First-principles data

DFT (PBE) run on Ba4KP3O (I4/mcm, No. 140) (remark: without LO-TO splitting) finished: highest zone-center phonon frequency = 375 cm⁻¹
HSE06@PBE run on GaInY2O6 (P-6m2, No. 187) finished: theoretical smallest direct gap = 3.972 eV
DFT (PBEsol) run on Al2CuAg (P-6m2, No. 187) finished: density of states within about 0.2 eV of the Fermi level = 0.254 states/eV per atom, mean Fermi velocity = 8.884 10⁵ m/s
PET-MAD-S 1.6 (machine-learned potential) run on SnGeGaSb3S8 (Pm, No. 6) (remark: doubtful: it includes the strain energy of another functional's geometry) finished: formation energy = -0.23 eV per atom
DFT (r2SCAN) run on NbN (Fm-3m) (remark: doubtful) finished: density of states within about 0.2 eV of the Fermi level = 0.425 states/eV per atom
PET-OMAD-S (machine-learned potential) run on SnMgN2 (R3m, No. 160) finished: shear modulus (Hill average) = 56.08 GPa, Young's modulus (Hill average) = 145.5 GPa, elastic constant C11 = 220.3 GPa, elastic constant C12 = 86.54 GPa, elastic constant C13 = 60.17 GPa, elastic constant C33 = 222.9 GPa
DFT (PBE) run on FeLaMg4 (P-62m, No. 189) finished: formation energy = 0.06 eV per atom
DFT (LDA) run on hexagonal GaInO3 finished: mean electron effective mass = 0.19 electron masses
PET-OMAD-S (machine-learned potential) run on tetragonal TiBaO3 (P4mm, No. 99), under 8 GPa finished: lowest optical phonon at the zone centre (negative if imaginary) = -42.53 cm⁻¹
DFT (PBE) run on La4P2O3 (P-6m2, No. 187) finished: formation energy = -2.31 eV per atom
DFT (r2SCAN) run on ordered Ta0.2Nb0.8N (Amm2, No. 38), (001) biaxial strain, ε = +2.25% finished: density of states within about 0.2 eV of the Fermi level = 0.053 states/eV per atom, mean in-plane stress, positive in tension = 15.87 GPa
PBEsol+D3 run on CaSe2 (I4/mmm), +1% uniaxial strain along [001] (remark: without LO-TO splitting) finished: highest zone-center phonon frequency = 225 cm⁻¹
DFT (PBE) run on SnBaCs2Br5Cl (Amm2, No. 38) (remark: doubtful: it includes the strain energy of another functional's geometry) finished: formation energy = -1.73 eV per atom
DFT (PBEsol) run on LiAsSe2 (C2/m, No. 12), initial space group P-1 finished: elastic Debye temperature = 240.1 K
Stillinger-Weber (force field) run on ordered ZnS0.5Se0.5 (P3m1, No. 156), (0001) biaxial strain, ε = +3% finished: energy relative to the unstrained cell = 15.56 meV/atom, mean in-plane stress, positive in tension = 3.841 GPa
GW (G₀W₀@PBE) run on tetragonal NbNaO3 (P4/mbm, No. 127) finished: theoretical smallest direct gap = 3.217 eV [experiment: NbNaO3 (Pbcm): smallest direct gap 4.45 eV (295 K, spectroscopic ellipsometry)]